Simulation summary

revPBE+D3 predicts that 1T-TiSe2 in P-3m1 (remark: without LO-TO splitting) has a top optical phonon of 328 cm-1.

revPBE predicts that rock-salt BrRb in Fm-3m (remark: without LO-TO splitting) has a top optical phonon of 63 cm-1. Experiment gives BrRb (Fm-3m) a highest zone-centre phonon of 88 cm⁻¹ (film, far-infrared transmission).

B3LYP predicts that EuPd2Si2 in I4/mmm (remark: without LO-TO splitting) has a top optical phonon of 323 cm-1. Measurements on it find a highest zone-centre phonon of 339 cm⁻¹ (tetragonal ThCr2Si2-type, single crystal, 300 K, Raman scattering).

r2SCAN0 gives chalcostibite CuS2Sb (remark: without LO-TO splitting) a top optical phonon of 363 cm-1. When CuS2Sb (chalcostibite, Pnma) is measured, the highest zone-centre phonon is 335 cm⁻¹ (film, Raman).

r2SCAN meta-GGA gives 2H-WSe2 in P63/mmc (remark: without LO-TO splitting) a top optical phonon of 308 cm-1. Experiment gives it a highest zone-centre phonon of 310 cm⁻¹ (resonant Raman scattering).

r2SCAN+D3 predicts that orthorhombic PdSe2 in Pbca (remark: without LO-TO splitting) has a top optical phonon of 269 cm-1. In experiments on it, the highest zone-centre phonon is 271.5 cm⁻¹ (orthorhombic puckered pentagonal layered, 300 K, Raman).

r2SCAN+rVV10 gives Si-I (remark: without LO-TO splitting) a top optical phonon of 521 cm-1. In experiments on it, the highest zone-centre phonon is 519 cm⁻¹ (diamond, Raman spectroscopy).

r2SCAN, harmonic predicts that ε-FeSi in P213 (remark: without LO-TO splitting) has a top optical phonon of 461 cm-1. In the lab, FeSi (P213) shows a highest zone-centre phonon of 454 cm⁻¹ (cubic B20, single crystal, 4 K, far-infrared reflectivity).

BLYP predicts that perovskite KMgF3 in Pm-3m (remark: without LO-TO splitting) has a top optical phonon of 406 cm-1. When KMgF3 (Pm-3m) is measured, the highest zone-centre phonon is 498 cm⁻¹ (cubic perovskite, highest of three infrared-active f1u modes, infrared absorption).

BLYP gives Nd2O7Zr2 in Fd-3m (remark: without LO-TO splitting) a top optical phonon of 713 cm-1.

DFT (PBE) predicts that rutile O2Sn (remark: without LO-TO splitting) has a top optical phonon of 706 cm-1. When it is measured, the highest zone-centre phonon is 779.2 cm⁻¹ (rutile, powder, Raman).

HSE06 hybrid DFT gives O2Ru in P4_2/mnm (remark: without LO-TO splitting) a top optical phonon of 792 cm-1. Experiment gives it a highest zone-centre phonon of 716 cm⁻¹ (rutile, single crystal, B2g, highest of Raman-active modes only, Raman scattering).

LAK predicts that zircon-type HoO4P (remark: without LO-TO splitting) has a top optical phonon of 1054 cm-1. In experiments on it, the highest zone-centre phonon is 1057 cm⁻¹ (Raman).

PET-OMAD, harmonic, on a structure that the potential relaxed and DFT didn't predicts that scheelite F4LiY (remark: without LO-TO splitting) has a top optical phonon of 455 cm-1. Experiment gives it a highest zone-centre phonon of 447 cm⁻¹ (Raman).

optB86b-vdW gives cryolite-type F6K3Y in P2_1/c (remark: without LO-TO splitting) a top optical phonon of 454 cm-1.

revPBE predicts that KPb2Cl5 in P21/c (remark: without LO-TO splitting) has a top optical phonon of 212 cm-1.

rVV10 predicts that bismuthinite (Bi2S3) in Pnma (remark: without LO-TO splitting) has a top optical phonon of 279 cm-1.

revPBE predicts that rock-salt EuS (remark: without LO-TO splitting) has a top optical phonon of 180 cm-1. When it is measured, the zone-centre TO phonon is 178 cm⁻¹ (300 K).

BLYP predicts that zinc-blende GaP in F-43m (remark: without LO-TO splitting) has a top optical phonon of 327 cm-1. In the lab, it shows a highest zone-centre phonon of 367.3 cm⁻¹ (zinc blende, 300 K, Raman scattering).

LAK gives α-MoO3 in Pnma (remark: without LO-TO splitting) a top optical phonon of 1050 cm-1. In the lab, it shows a highest zone-centre phonon of 996 cm⁻¹ (298 K, b_u Mo-O1 stretch, infrared spectroscopy).

vdW-DF2 predicts that KO3Ta in Pm-3m (remark: without LO-TO splitting) has a top optical phonon of 502 cm-1. In the lab, it shows a highest zone-centre phonon of 838 cm⁻¹ (cubic perovskite, 295 K, infrared reflectance).

HSE06+D3 predicts that CrBr3 in R-3 (remark: D3 may have made this false; without LO-TO splitting) has a top optical phonon of 319 cm-1. As measured, it has a highest zone-centre phonon of 278 cm⁻¹ (rhombohedral BiI3 type, single crystal, Raman spectroscopy).

r2SCAN+D3 gives ZnTe in F-43m (remark: without LO-TO splitting) a top optical phonon of 182 cm-1. In experiments on it, the highest zone-centre phonon is 177 cm⁻¹ (zinc blende, single crystal, 300 K, off-resonance Raman).

r2SCAN0 predicts that stannite-type CoCu2S4Sn (remark: without LO-TO splitting) has a top optical phonon of 367 cm-1.

PBEsol, harmonic, on the crystal relaxed again in that gives Nb2AlC MAX phase in P63/mmc (remark: without LO-TO splitting) a top optical phonon of 655 cm-1.

r2SCANh gives zero-dimensional perovskite Br6Cs4Pb in R-3c (remark: without LO-TO splitting) a top optical phonon of 123 cm-1. As measured, Br6Cs4Pb (R-3c) has a highest zone-centre phonon of 126 cm⁻¹ (film, Raman spectroscopy).

r2SCAN+D3 predicts that rhombohedral Bi2Te3 in R-3m (remark: without LO-TO splitting) has a top optical phonon of 146 cm-1. Measurements on Bi2Te3 (R-3m) find a highest zone-centre phonon of 132.1 cm⁻¹ (Raman).

r2SCAN0 predicts that alpha-Mg (remark: without LO-TO splitting) has a top optical phonon of 267 cm-1. In the lab, it shows a highest zone-centre phonon of 7.23 THz, or 241 cm⁻¹ (hcp, 290 K, Γ3+ mode, from force-constant fit to measured phonon data).

optB88-vdW gives inverse spinel Fe2MgO4 in Imma (remark: without LO-TO splitting) a top optical phonon of 617 cm-1.

r2SCAN+D3 gives double perovskite Cs2NaFeCl6 in Fm-3m (remark: without LO-TO splitting) a top optical phonon of 293 cm-1. Experiment gives it a highest zone-centre phonon of 299.7 cm⁻¹ (single crystal, 110 K, polarised Raman scattering).

r2SCAN, harmonic predicts that rutile MgF2 in P42/mnm (remark: without LO-TO splitting) has a top optical phonon of 517 cm-1. As measured, it has a highest zone-centre phonon of 515 cm⁻¹ (polarized Raman scattering at room temperature).

vdW-DF3-opt2 predicts that rock-salt AgF in Fm-3m (remark: without LO-TO splitting) has a top optical phonon of 186 cm-1. In experiments on it, the zone-centre TO phonon is 5.1 THz, or 170 cm⁻¹ (NaCl structure).